zircon-type TbPO4 was studied in r2SCANh (remark: 4f levels left out), where its calculated electronic band gap equals 7.6 eV.

C14 HfAl2 (space group P6_3/mmc, No. 194) was studied in r2SCAN+rVV10, where its mean atomic volume equals 17 A^3/atom.

β′-MgAg was studied in rVV10, where its mean atomic volume equals 19 A^3/atom. In the lab, it shows a volume of 16.85 Å³/atom (diffraction).

Within DFT-LDA, Nb2AlC MAX phase (space group P6_3/mmc, No. 194) is found to have a longitudinal acoustic velocity (vL) of 7.35 km/s, a transverse acoustic velocity of 4.34 km/s and a T_Debye of 591 K. Measurements on it find a longitudinal speed of sound of 7.125 km/s (polycrystal, ultrasonic speeds of sound), a transverse speed of sound of 4.306 km/s (polycrystal, ultrasonic speeds of sound) and a Debye temperature of 577 K (211 MAX phase, from elastic constants).

wolframite-type MgMoO4 (space group P2/c, No. 13) was studied in r2SCANh, where its calculated direct gap Eg^dir equals 3.82 eV. In experiments on MgMoO4 (C2/m), the band gap is 4.97 eV (single crystal, optical absorption edge).

Within HSE06+D3, ZnBr2 (space group I4_1/acd, No. 142) is found to have a mean atomic volume of 28 A^3/atom. As measured, it has a volume of 29.42 Å³/atom (diffraction).

hexagonal ZnS was studied in HSE06 hybrid DFT, where its mean atomic volume equals 20 A^3/atom. Measurements on ZnS (P63mc) find a volume of 19.81 Å³/atom (diffraction).

anglesite (PbSO4) (space group Pnma) was studied in r2SCAN0, where its mean atomic volume equals 13 A^3/atom.